Calculated properties

monoclinic Ge2Si in No. 12, (001) in-plane biaxial strain of -0.5%
functional: PBE
volume: 22.5 Å³ per atom

orthorhombic TaNb2CN2 in No. 44, (010) in-plane biaxial strain of -2%
functional: PET-OMat-S (machine-learned potential)
volume: 10.9 Å³ per atom

HfSiO4 in F-43m, -2.25% biaxial strain in the (001) plane
functional: PBEsol
volume: 22.6 Å³ per atom
experimental value: unstrained HfSiO4 (I41/amd): volume 10.73 Å³/atom (diffraction)

simple cubic BaBiO3
functional: vdW-DF2
volume: 18.7 Å³ per atom
experimental value: BaBiO3 (C2/m): volume 16.35 Å³/atom (diffraction)

trigonal ordered TiS1.25Se0.75 in No. 156
functional: GFN1-xTB (tight binding)
remark: doubtful: it relaxed to a cell whose proportions differ from the given one's by over 8%
volume: 17.8 Å³ per atom

orthorhombic LaNiGa2 in No. 65, uniaxial strain ∥ [010]: +2.4%
functional: PBE
volume: 20.3 Å³ per atom

BiFe2SbO6 in Cm, +2% biaxial strain in the (100) plane
functional: PBE
volume: 14.9 Å³ per atom

rhombohedral ordered Hf0.5Ti0.5Ge in No. 166
functional: PBE
volume: 18.8 Å³ per atom

monoclinic Hg4GeS6 in No. 9, (001) in-plane biaxial strain of +0.75%
functional: PBE
volume: 25.6 Å³ per atom

monoclinic Cs2Sc2Co2O7 in No. 12
functional: PBE+U
volume: 22.6 Å³ per atom

LaGaSe3 in Pm-3m
functional: PBE
volume: 25.1 Å³ per atom

monoclinic Ti2HfO5 in No. 8, (001) in-plane biaxial strain of -1.2%
functional: MACE-MPA-0 (machine-learned potential)
volume: 12.0 Å³ per atom

orthorhombic PtNi3 in No. 65
functional: PW91
volume: 12.3 Å³ per atom

hexagonal ordered Ge1.5Si1.5N4 in No. 174, (0001) in-plane biaxial strain of -1.2%
functional: PET-OMAD-S (machine-learned potential)
volume: 11.2 Å³ per atom

orthorhombic SrZrO3 in No. 62, uniaxial strain ∥ [010]: -0.75%
functional: PET-OMat-S+D3(BJ) (machine-learned potential)
volume: 13.8 Å³ per atom
experimental value: unstrained SrZrO3 (Pnma): volume 13.79 Å³/atom (diffraction)

Y3ScCu4 in Im-3m, -0.5% biaxial strain in the (111) plane
functional: r2SCAN
volume: 19.7 Å³ per atom

monoclinic In10GaSn in No. 5
functional: MACE-MPA-0 (machine-learned potential)
volume: 26.7 Å³ per atom

NdS in Fm-3m
functional: PET-OMat-S (machine-learned potential)
volume: 23.8 Å³ per atom
experimental value: volume 23.03 Å³/atom (diffraction)

trigonal Pb2GeTe3 in No. 156
functional: PBEsol
volume: 30.9 Å³ per atom

RuAg2Co3 in P3m1
functional: MACE-MPA-0 (machine-learned potential)
volume: 13.8 Å³ per atom

tetragonal ThOTe in No. 129
functional: PBEsol
volume: 21.0 Å³ per atom
experimental value: volume 21.47 Å³/atom (diffraction)

trigonal ordered Sn0.875Si0.125 in No. 156, (0001) in-plane biaxial strain of -0.75%
functional: PBEsol
volume: 32.5 Å³ per atom

hexagonal LiNi6AsP3 in No. 187
functional: PBE
volume: 12.2 Å³ per atom

YAlO3 in Pnma
functional: PBEsol
volume: 10.1 Å³ per atom
experimental value: YAlO3 (P63/mmc): volume 12.34 Å³/atom (diffraction)